DFT results

compound  symmetry  case  theory  remark  result  expt.
monoclinic Ta₅NbC₃  Cm  -  DFT-r2SCAN  -  DOS within ~0.2 eV of EF 0.228 states/eV per atom  -
monoclinic ZrWO₅  Pm  ε_biax = -3% in the (100) plane  PET-MAD-S 1.6 (machine-learned potential)  -  atomic volume 13 Å³/atom  -
SrCaCu2Se4  P4/mmm  -  DFT-PBE  -  atomic volume 24 Å³/atom  -
orthorhombic InAgAu₂Sn₂  Immm  -  DFT (LDA)  -  DOS within ~0.2 eV of EF 0.419 states/eV per atom  -
SnSiC2  Pmm2  -  rSCAN  doubtful: it includes the strain energy of another functional's geometry  formation energy 0.8 eV atom⁻¹  -
Mo3WS8  Imm2  -  optB88-vdW  doubtful: it includes the strain energy of another functional's geometry  formation energy -1.0 eV atom⁻¹  -
orthorhombic CaPbZr₂O₆  Pmm2  -  DFT-PBEsol  doubtful  conduction-band effective mass 0.90 m_e  -
Mn3NiP  P4/mmm  -  DFT-PBE  not the ground state; doubtful: it includes the strain energy of another functional's geometry  formation energy 0.3 eV atom⁻¹  -
rutile-type SiO₂  -  -  GW (G0W0 from PBE)  -  calculated band-gap energy 8.4 eV  optical gap 8.75 eV (single crystal, 290 K, optical absorption threshold)
Cd2GeSiO6  R3  -  MACE-MPA-0 (machine-learned potential)  -  atomic volume 11 Å³/atom  -
orthorhombic Pd₂Si  Pnnm  5 GPa  DFT-r2SCAN  -  atomic volume 14 Å³/atom  Pd2Si (P-62m) at ambient pressure: volume 13.94 Å³/atom (diffraction)
rhombohedral Ni₄AgCuSn₂  R-3m  ε_biax = +0.8% in the (0001) plane  DFT-PBE  -  atomic volume 14 Å³/atom  -
WGeTi  C2/m  -  DFT-PBEsol  -  atomic volume 16 Å³/atom  -
rhombohedral RuCo₂NiSi₈  R3m  7.5 GPa  DFT-r2SCAN  -  DOS within ~0.4 eV of EF 0.277 states/eV per atom  -
orthorhombic WTiO₄  Cmmm  uniaxial strain ε = +2.4% along [001]  DFT-PBEsol  -  DOS within ~0.2 eV of EF 0.671 states/eV per atom  -
HfTiV2O8  P2  at 1.5 GPa  DFT-PBEsol  -  magnetization M 0.2 μ_B/atom  -
rhombohedral TiHf₃C₃N  R3m  ε_biax = +0.5% in the (0001) plane  DFT-PBEsol  -  lattice constant a 3.212 angstrom; lattice constant c 31.09 angstrom; density 11.36 g/cm³; mean distance to the closest neighbouring atom 2.240 angstrom; d_min(N–first shell) 2.246 angstrom; d_max from N to its first coordination shell 2.261 angstrom  -
rhombohedral GaAlO₃  R32  7.5 GPa  PET-OMAD-S (machine-learned potential)  without LO-TO splitting  ω_max(Γ) 727 1/cm  -
trigonal CdHgSeTe  P3m1  -  DFT-r2SCAN  -  atomic volume 32 Å³/atom  -
monoclinic MgZnO₂  Pm  ε_biax = -1% in the (010) plane  GLLB-SC  -  conduction-band effective mass 0.36 m_e  -
tetragonal Sr₂NiTeO₆  I4/m  uniaxial strain ε = +1% along [001]  r2SCAN+rVV10  not the ground state  calculated band-gap energy 1.9 eV  Sr2NiTeO6 (C2/m): optical gap 3.71 eV (from a Tauc plot for direct transitions, at 298 K, by diffuse reflectance, on a powder)
tetragonal NaSb  P4/mmm  -  AM05  doubtful  DOS within ~0.2 eV of EF 0.366 states/eV per atom  -
Al₄Te₂SeS  -  two-dimensional crystal  SevenNet-0 (machine-learned potential)  -  formation energy -0.5 eV atom⁻¹  -
monoclinic Ni₃Cu₃Sn₂  Pm  -  PET-OMAD-S (machine-learned potential)  -  atomic volume 13 Å³/atom  -